Calculated properties

Crystal & Space group & Theory & Remark & Formation energy [eV/atom] & experiment \\
\hline
monoclinic Cd3 Mg1 Se6 Zn2 & Cm & MACE-MPA-0 (machine-learned potential) & - & -0.8 & - \\
Ba2PdPtS12 & P-1 & PBEsol & - & -0.6 & - \\
cubic Ga2 Pu1 & Fd-3m & r2SCAN & - & -0.6 & Ga2 Pu1 (P6/mmm): formation enthalpy = -189.9 kJ/mol (solution calorimetry) \\
Mg6Ir2Ag & P-3m1 & MACE-MPA-0 (machine-learned potential) & - & -0.3 & - \\
monoclinic Se1 Te3 Zr2 & Pm & rev-vdW-DF2 & - & -1.0 & - \\
rhombohedral C7 Nb2 Ta5 & R-3m & TM & doubtful: it includes the strain energy of another functional's geometry & -0.7 & - \\
tetragonal Si2 Ta3 & P4/mbm & PBEsol & - & -0.6 & - \\
Hf6ZrTi2 & P6/mmm & MACE-MPA-0 (machine-learned potential) & - & 0.1 & - \\
tetragonal In4 Sc1 Y3 & P4/mmm & r2SCAN+rVV10 & - & -0.6 & - \\
trigonal Br6 Hf1 Ti1 & P-31m & rVV10 & doubtful & -1.6 & - \\
rhombohedral C1 Pd3 & R-3c & HSE06 & - & 0.1 & - \\
monoclinic La3 O6 Sc2 Y1 & C2/m & PBEsol & - & -2.9 & - \\
orthorhombic Ce2 Fe1 Ge4 Mn3 & C222 & PBEsol & - & -0.5 & - \\
orthorhombic Pt3 W1 & Pmmn & AM05 & doubtful: it includes the strain energy of another functional's geometry & -0.3 & - \\
triclinic Ag4 Cu4 Pt5 Ru1 & P1 & PBEsol & - & 0.0 & - \\
Zr4NiS8 & C2/m & HSE06 & doubtful: it includes the strain energy of another functional's geometry & -1.6 & - \\